Simulation summary

AuCu7O4 (P2/m, No. 10) by DFT-PBEsol => volume per atom 13.2 Å³ per atom
PbCl2-type tin dichloride by DFT-PBEsol => volume per atom 25.3 Å³ per atom [lab value: volume 26.49 Å³/atom (diffraction)]
SnO2 (tin(IV) oxide) (Pbca, No. 61) by DFT-PBEsol => volume per atom 12.7 Å³ per atom [lab value: SnO2 (P42/mnm): volume 11.92 Å³/atom (diffraction)]
NaLiNb2O6 (R32, No. 155) by DFT-PBE => volume per atom 11.6 Å³ per atom
TiTaSi2 (Immm, No. 71), +2% biaxial strain in the (010) plane by MACE-MPA-0 (machine-learned potential) => volume per atom 15.3 Å³ per atom
Pd2InAl3 (Fmm2, No. 42) by MACE-MPA-0 (machine-learned potential) => volume per atom 17.2 Å³ per atom
InGaCuO4 (R3m), -1.5% uniaxial strain along [11-20] by PET-OMat-S (machine-learned potential) => volume per atom 12.0 Å³ per atom
Ge2Si (P3m1, No. 156) by DFT (LDA) => volume per atom 21.4 Å³ per atom
TiS2 (titanium disulphide) (P-3m1, No. 164), +2.4% uniaxial strain along [1-100] by DFT (LDA) => volume per atom 17.5 Å³ per atom [lab value: unstrained TiS2 (P-3m1): volume 18.96 Å³/atom (diffraction)]
NaCu2VF7 (C2/m) by PBE+U => volume per atom 13.5 Å³ per atom
GeSiO4 (C2, No. 5), -3% biaxial strain in the (001) plane by rigid-ion Morse (force field) => volume per atom 16.4 Å³ per atom
Hf3WO8 (Pmmm, No. 47) by PET-OMAD-S (machine-learned potential) => volume per atom 10.4 Å³ per atom
AuZnP3 (C2/m), -3% uniaxial strain along [100] by SevenNet-0 (machine-learned potential) => volume per atom 18.8 Å³ per atom
YGaAlN3 (P3m1, No. 156) by PET-MAD-S 1.6+D3(BJ) (machine-learned potential) => volume per atom 10.6 Å³ per atom
In5NP3As (Cm, No. 8) by GFN1-xTB (tight binding) => volume per atom 24.6 Å³ per atom
Sr2CaZr3O9 (P4/mmm, No. 123), at 4.5 GPa by rigid-ion Morse (force field) => volume per atom 13.9 Å³ per atom